DFT results

Ga3As2Sb [Imm2], -0.75% biaxial strain in the (001) plane by PBEsol => cell volume per atom 24.3 Å³ per atom
BaNiO3-type barium titanium sulfide, at 6 GPa by SevenNet-0 (machine-learned potential) => cell volume per atom 21.1 Å³ per atom [measured: BaTiS3 (P63/mmc) at ambient pressure: volume = 22.92 Å³/atom (diffraction)]
C₂SiTa [P6₃mc] by MACE-MPA-0 (machine-learned potential) => cell volume per atom 12.5 Å³ per atom
GeRb₂Se₃ [C2/m], -1.5% biaxial strain in the (001) plane by PBEsol => cell volume per atom 33.2 Å³ per atom [measured: unstrained GeRb2Se3 (C2/m): volume = 33.99 Å³/atom (diffraction)]
Na4IrO4 [I4/m] by MACE-MPA-0 (machine-learned potential) => cell volume per atom 13.9 Å³ per atom
wurtzite silicon carbide, -0.75% biaxial strain in the (0001) plane by PBE => cell volume per atom 10.4 Å³ per atom [measured: unstrained SiC (P63mc): volume = 10.34 Å³/atom (diffraction)]
gallium nitride by r²SCAN => cell volume per atom 11.7 Å³ per atom [measured: volume = 11.52 Å³/atom (diffraction)]
Ge3C [P-4m2] by MACE-MPA-0 (machine-learned potential) (remark: doubtful: it relaxed to a cell whose proportions differ from the given one's by over 8%) => cell volume per atom 16.7 Å³ per atom